We ran optB88-vdW on Y2Re4SiGeC2 (space group Amm2) and found that its near-Fermi-level density of states (DOS, window half-width ≈ 0.2 eV) is 0.511 states/eV per atom. When ordered Ba0.5Sr0.5ZrO3 (space group Pmm2, orthorhombic) ((001) in-plane biaxial strain of +0.75%) is calculated with MACE-MPA-0 (machine-learned potential), the atomic volume is 15 Å³ per atom. We ran PBE on PtNi (space group R-3m, rhombohedral) and found that its near-Fermi-level density of states (DOS, window half-width ≈ 0.2 eV) is 1.420 states/eV per atom, its ⟨vF⟩ is 3.400 10⁵ m/s, its spin polarisation in the vicinity of the Fermi level is -62.98 % and its maximum spin magnetic moment on a single atom is 0.774 μ_B. In the lab, Ni0.5Pt0.5 (alloy, Fm-3m) shows an ordered moment of 0.28 μB (for Ni, magnetic diffuse neutron scattering). When a two-dimensional (2D) nanosheet of ordered Hf0.5Ti0.5SSe (uniaxial ε = +1% along the shortest lattice translation) is calculated with PET-OMAD-S (machine-learned potential), the strain energy is 0.742 meV per atom and the uniaxial stress (tension positive) is 0.647 N/m. We ran BLYP on FeCo3PtNi3 (space group P4mm) (+2% uniaxial strain along [001]) and found that its near-Fermi-level density of states (DOS, window half-width ≈ 0.2 eV) is 1.047 states/eV per atom, its spin polarisation in the vicinity of the Fermi level is -66.11 % and its maximum spin magnetic moment on a single atom is 2.742 μ_B. When Sn2SiGe3 (space group Cm, monoclinic) (+0.5% [010] uniaxial strain) is calculated with r2SCAN, the atomic volume is 26 Å³ per atom. When CdZn2S2Se (space group P3m1, trigonal) ((0001) in-plane biaxial strain of -1.2%) is calculated with MACE-MPA-0+D3(BJ) (machine-learned potential), the strain energy is 2.189 meV per atom and the mean in-plane stress (negative in compression) is -1.332 GPa. We ran PBE on Pb2ZnSTe2 (space group P3m1, trigonal) (remark: doubtful) and found that its electron band mass is 0.64 m_e. We ran HSE06@PBE on zinc metagermanate ilmenite ((10-10) in-plane biaxial strain of -1%) and found that its computed lowest direct band-gap energy E_dir is 4.126 eV. We ran PBE+D3(BJ) on BiSbTe3 (space group Cm, monoclinic) (remark: doubtful) and found that its near-Fermi-level density of states (DOS, window half-width ≈ 0.2 eV) is 0.049 states/eV per atom. We ran PBEsol on Sr5Re5Si6 (space group Cm, monoclinic) and found that its density is 6.742 g/cc, its mean distance to the closest neighbouring atom is 2.593 Å, its length of lattice vector a is 11.04 Å, its lattice parameter b is 12.49 Å, its length of lattice vector c is 7.201 Å and its conventional unit cell angle β is 130.3 °. We ran PBEsol on ordered Cd0.5Zn0.5GeO3 (space group R3, rhombohedral) (remark: without LO-TO splitting) and found that its highest Γ-point phonon frequency is 673 cm^-1.